compound & symmetry & system & theory & remark & result & expt. \\
\hline
ordered PdGe0.4Si0.6 & P4/mmm & - & PBEsol & - & formation energy -0.4 eV per atom & - \\
Nb6TiPt & Pm-3 & - & PET-OMat-S (machine-learned potential) & - & shear modulus (Hill average) 52.34 GPa; Young's modulus (Hill average) 142.0 GPa; elastic constant C11 270.5 GPa; elastic constant C12 111.8 GPa; elastic constant C44 39.38 GPa; Poisson's ratio (Hill average) 0.356 & - \\
La2PdZnAs2O2 & P-4m2 & under biaxial strain of +1.6% in the (110) plane & r²SCAN & without LO-TO splitting & highest zone-center phonon frequency 433 cm⁻¹ & - \\
Zr8Fe3Ge & P422 & - & LDA & - & density of states within about 0.4 eV of the Fermi level 1.500 states/eV per atom; spin polarisation near the Fermi level -3.44 %; largest spin moment on one atom 0.953 μB & - \\
2H-tungsten(IV) selenide & P6_3/mmc & - & PBEsol on HSE06 bands+SOC & - & hole mobility at 300 K (normal to the strained plane) 326.2 cm²/(V s) & hole mobility 80 cm²/(V s) (1e+16 carriers per cm³, 295 K, Hall mobility, Hall coefficient and conductivity) \\
BaYPd2P2 & P-3m1 & - & revTPSS & - & volume 21 Å³ per atom & - \\
alpha-stannous sulfide & Pnma & under uniaxial strain of -2.25% in the [010] direction & LDA (VWN) & - & computed band gap 0.8 eV & unstrained SnS (Pnma): band gap 1.07 eV \\
VMo3Ru4 & P-6m2 & - & r²SCAN & - & volume 14 Å³ per atom & - \\